Simulation summary

## SrH2 [Fm-3m]
r²SCAN results
calculated electronic band gap: 1.24 eV

## CoMnB3 [Cmcm]
r²SCAN results
calculated electronic band gap: 0.00 eV

## Sn2TiO4 [C2/m]
r2SCAN+rVV10 results
calculated electronic band gap: 1.33 eV
experiment: Sn2TiO4 (P42/mbc): band gap = 1.5 eV (powder, surface photovoltage spectroscopy)

## NiSbAs [Pbca]
r²SCAN results
calculated electronic band gap: 0.00 eV

## AlMn3LiO8 [R-3m]
HSE06 results
calculated electronic band gap: 3.83 eV

## AlV2Ti [F-43m]
r²SCAN results
calculated electronic band gap: 0.00 eV

## BiMnLi3Te [R-3m]
HSE06 results
calculated electronic band gap: 1.38 eV

## CdK6P2Te [R-3m]
HSE06 results
calculated electronic band gap: 1.67 eV

## Cr2AlLa2N5 [P-1]
r²SCAN results
calculated electronic band gap: 0.00 eV

## SrO2 [R-3]
DD-RSH-CAM with spin-orbit coupling results
calculated electronic band gap: 6.37 eV

## Fe2Zn3Ba4Si3O16 [P2_1]
HSE06 results
calculated electronic band gap: 4.47 eV

## Fe8Zn3CaO16 [C2]
r2SCAN+U results
calculated electronic band gap: 1.63 eV

## MgCa4O5 [R-3m], spin-restricted
r2SCAN+U results
calculated electronic band gap: 4.34 eV

## Bi3SrBa2Cs3 [Amm2]
HSE06 with spin-orbit coupling results
calculated electronic band gap: 0.36 eV

## Rb5CsTe3 [Pnma]
DD-r2SCANH with spin-orbit coupling results
calculated electronic band gap: 3.36 eV

## BeGe2P2 [Pnna]
r2SCAN+rVV10 results
calculated electronic band gap: 0.86 eV